PET-OMAD-S+D3(BJ) (machine-learned potential) gives PtSSe3Zr (No. 6) a cell volume per atom of 19.9 Å³/atom. In the lab, CoLaO3 (Pm-3m) shows a volume of 11.15 Å³/atom (diffraction). PET-OMat-S (machine-learned potential) gives rhombohedral perovskite CoLaO3 a cell volume per atom of 11.5 Å³/atom. r2SCAN meta-GGA gives BaIrOPtS5 (No. 1) a cell volume per atom of 22.5 Å³/atom. r2SCAN+D3(BJ)-ATM predicts that double perovskite Ca2O6SbSc has a cell volume per atom of 12.1 Å³/atom.